Calculated properties

Li2AgBiCl6 (R3)
functional: DD-RSH-CAM+SOC
theoretical direct gap Eg,dir: 4.833 eV

ordered Cd0.125Zn0.875Te (P3m1)
functional: HSE06
theoretical direct gap Eg,dir: 1.915 eV

β-BaZn2As2 (I4/mmm)
functional: HISS
theoretical direct gap Eg,dir: 1.016 eV

Ag1 Al1 S2 (Pna2_1), at 4 gigapascals
functional: mTASK
theoretical direct gap Eg,dir: 4.209 eV
measured: Ag1 Al1 S2 (chalcopyrite, I-42d) at ambient pressure: band gap 3.13 eV

Cu2 Hg1 Sn1 Te4 (I-42m)
functional: r²SCAN0
theoretical direct gap Eg,dir: 1.090 eV

K2 Li2 Sn1 Te4 (Fmm2), (001)-plane biaxial strain: +3.6%
functional: LDA
theoretical direct gap Eg,dir: 1.250 eV

ordered Cs0.75Rb1.25S (Pm)
functional: SCAN
theoretical direct gap Eg,dir: 2.399 eV

CaZrO3 (R-3c), on the lattice of SrZrO3
functional: M05-2X
theoretical direct gap Eg,dir: 8.590 eV

Al1 As5 Ga2 In2 (R3m), lattice parameters set to In2Ga2AlP5 values
functional: HSE06
theoretical direct gap Eg,dir: 1.296 eV

As1 Cu1 O4 Pb1 (P-1), (001)-plane biaxial strain: +1.5%
functional: LDA
theoretical direct gap Eg,dir: 2.028 eV

Be1 Hg2 Se5 Zn2 (I-4m2), -2.4% uniaxial deformation along [100]
functional: PBEsol
theoretical direct gap Eg,dir: 0.298 eV

PbO (Pnma), -2% biaxial strain in the (100) plane
functional: HSE06
theoretical direct gap Eg,dir: 2.713 eV
measured: unstrained PbO (P4/nmm): smallest direct gap 2.84 eV (300 K, optical absorption)